First-principles data

Q: What does r2SCAN meta-GGA give for SnMg$_3$Se$_2$Te$_2$ (R3m) (+2.4% biaxial strain in the (11-20) plane, other dimensions held)?
A: The calculated energy gap is 0.7 eV.

Task: estimate the r2SCAN meta-GGA result for La3Ni2N6 (I4/mmm).
Answer: calculated energy gap 0.0 eV

Task: estimate the AM05 result for Mg$_2$AsN$_3$ (Cmc2$_1$) (+2.25% shear strain between [100] and [001]).
Answer: calculated energy gap 2.7 eV

Task: estimate the DFT (PBEsol) result for wurtz-stannite ZnCu$_2$GeSe$_4$.
Answer: calculated energy gap 0.0 eV
As measured, ZnCu2GeSe4 (phase not stated) has a band gap of 1.63 eV (direct).

Task: estimate the sX-LDA result for HI3 (P21/m) (at 3 GPa).
Answer: calculated energy gap 0.7 eV

Task: estimate the DD-PBE0 result for PdSrAs$_2$O$_6$ (R3m).
Answer: calculated energy gap 2.5 eV

Q: What does HISS give for orthorhombic Mo$_2$C (+1.5% biaxial strain in the (100) plane, other dimensions held)?
A: The calculated energy gap is 0.0 eV.
Experimentally, unstrained Mo2C (alpha-Mo2C, orthorhombic, Pbcn) has a band gap of 0 eV (a metal, no gap).

Q: What does DFT (PBEsol) give for Ga$_2$Ni$_2$PtIrTi$_2$ (P$\bar{4}$m2)?
A: The calculated energy gap is 0.0 eV.

Task: estimate the HSE06 hybrid DFT result for tantalum niobium tungsten carbide (TaNb$_6$WC$_4$) (P3m1) (at 4 GPa).
Answer: calculated energy gap 0.0 eV

Q: What does HSE06 hybrid DFT give for lead oxide (PbO) (Pnma)?
A: The calculated energy gap is 2.5 eV.
In experiments on PbO (α, P4/nmm), the band gap is 1.96 eV (direct).

Q: What does HSE06 hybrid DFT give for the Y-Cu-Al compound Y$_5$Cu$_4$Al (P4/mmm) (on the lattice of Sc5Cu4Al)?
A: The calculated energy gap is 0.0 eV.

Task: estimate the DFT-LDA result for the V-Ni compound VNi$_7$ (Fm$\bar{3}$m).
Answer: calculated energy gap 0.0 eV

Task: estimate the DD-RSH-CAM result for C18H4Cl4Sb4S4 (P-1) (remark: doubtful: the cells may differ in a second way, such as a distortion that only some of them made, so their differences needn't come from the stated change).
Answer: calculated energy gap 2.2 eV

Q: What does HSE06 hybrid DFT give for PbCdSn2Se4 (P2/m)?
A: The calculated energy gap is 0.0 eV.

Q: What does HSE06 hybrid DFT give for magnesium lanthanum tantalum oxide (Mg$_2$LaTaO$_6$) (R$\bar{3}$) (+1% uniaxial strain along [11-20])?
A: The calculated energy gap is 5.9 eV.

Task: estimate the HISS result for tellurobismuthite (Bi$_2$Te$_3$) (+2.4% uniaxial strain along [0001]).
Answer: calculated energy gap 1.1 eV
Experiment gives unstrained Bi2Te3 (rhombohedral tetradymite, R-3m) a band gap of 0.13 eV (earlier experiments).

Task: estimate the HSE06 hybrid DFT result for LuTi3N4 (P63/mmc).
Answer: calculated energy gap 0.0 eV

Q: What does DFT (PBEsol) give for Co2Ag3Al2 (C2/m) (-1.6% biaxial strain in the (001) plane)?
A: The calculated energy gap is 0.0 eV.

Task: estimate the HSE06 hybrid DFT result for chalcopyrite MgSiAs$_2$ (+0.75% shear strain between [100] and [001]).
Answer: calculated energy gap 1.8 eV
In the lab, unstrained MgSiAs2 (I-42d) shows an optical gap of 1.83 eV (at an unstated temperature).

Task: estimate the MS-PBEl result for calcium silver arsenide (CaAgAs) (I4$_1$md).
Answer: calculated energy gap 0.0 eV

Q: What does DFT-LDA give for the Pt-Zn compound PtZn$_8$ (I4/mmm)?
A: The calculated energy gap is 0.0 eV.

Task: estimate the LDA (VWN) result for Mg4Au3In (P4/mmm).
Answer: calculated energy gap 0.0 eV

Q: What does DFT (PBEsol) give for the Cr-Fe-Pd compound CrFe$_5$Pd$_2$ (I4/mmm) (remark: doubtful)?
A: The calculated energy gap is 0.0 eV.

Task: estimate the PBEsol+SOC result for sodium holmium oxide (NaHoO$_2$) (R$\bar{3}$m).
Answer: calculated energy gap 0.3 eV